NiAg2Cu5 (space group R3m), Li substituting for Cu (site 2 of 5), 20% Li by WC → D(E) averaged from about 0.4 eV below to about 0.4 eV above EF 0.462 states/eV per atom, degree of spin polarisation around EF -9.33 %, net spin magnetic moment per cell 0.131 Bohr magnetons, largest atomic spin magnetic moment 0.148 Bohr magnetons
NpAs2 (neptunium diarsenide) (space group P4/nmm), neutral native As interstitial, 24-atom host supercell by DFT (r2SCAN) → D(E) averaged from about 0.4 eV below to about 0.4 eV above EF 0.669 states/eV per atom, degree of spin polarisation around EF 49.66 %, net spin magnetic moment per cell 27.2 Bohr magnetons, largest atomic spin magnetic moment 3.418 Bohr magnetons
Mg3Ru2Ga3 (space group P-62m), neutral Ga-on-Mg antisite defect, 24-atom host supercell by MVS → D(E) averaged from about 0.4 eV below to about 0.4 eV above EF 0.456 states/eV per atom
AlB2-type CrB2 (space group P6/mmm) by DFT-PBEsol → D(E) averaged from about 0.4 eV below to about 0.4 eV above EF 0.749 states/eV per atom, degree of spin polarisation around EF 44.25 %, largest atomic spin magnetic moment 0.631 Bohr magnetons; vs lab value: ordered moment 0.5 μB (for Cr, in a cycloidal order, by neutron scattering, on a very thin sample)
SrMgIrGe2 (space group I-4m2), substitutional Sb impurity at the Ge site, on 1 of 10 sublattice sites by DFT (r2SCAN) → D(E) averaged from about 0.4 eV below to about 0.4 eV above EF 0.504 states/eV per atom
Ti2VFe (space group P4/mmm) by DFT (r2SCAN) → D(E) averaged from about 0.4 eV below to about 0.4 eV above EF 0.994 states/eV per atom
Sc5Co2Te (space group Fmmm), substitutional vanadium impurity at the Sc site (4-fold site), on 1 of 20 sublattice sites by r²SCAN+SOC → D(E) averaged from about 0.4 eV below to about 0.4 eV above EF 0.852 states/eV per atom
Mg5HfAu6 (space group P-1), neutral Hf-on-Mg antisite (site 1 of 3), 24-atom cell by DFT (LDA) → D(E) averaged from about 0.4 eV below to about 0.4 eV above EF 0.425 states/eV per atom
Yb2SnGe2 (space group P4/mbm) by DFT-PBEsol (remark: doubtful: the average over energy may be far from the value at the Fermi level itself, and can even change the other way) → D(E) averaged from about 0.4 eV below to about 0.4 eV above EF 4.103 states/eV per atom
Mg4NbPd5 (space group P4/mmm), neutral Pd vacancy (site 2 of 3), 40-atom cell by DFT (LDA) → D(E) averaged from about 0.4 eV below to about 0.4 eV above EF 0.446 states/eV per atom
Zr2PtPdCu2In2 (space group P-4m2) by BLYP → D(E) averaged from about 0.4 eV below to about 0.4 eV above EF 0.424 states/eV per atom
Ta5Pd (space group P-1) by DFT (LDA) → D(E) averaged from about 0.4 eV below to about 0.4 eV above EF 0.787 states/eV per atom